Q: What does PET-OMat-S (machine-learned potential) give for Ti4NiCu3Al4 (Pm) (-0.75% biaxial strain in the (001) plane)?
A: The cell volume per atom is 14.4 Å³/atom.

Task: estimate the DFT-PBEsol result for orthorhombic Ca3ZnF8 (Cmmm) ((100)-plane biaxial strain: -1.2%).
Answer: cell volume per atom 14.3 Å³/atom

Q: What does PET-OMAD-S (machine-learned potential) give for orthorhombic Pt3Cd3In2 (Pmm2)?
A: The cell volume per atom is 17.8 Å³/atom.

Q: What does DFT-PBEsol give for rock-salt LiCl?
A: The cell volume per atom is 16.2 Å³/atom.
When it is measured, the volume is 17.00 Å³/atom (diffraction).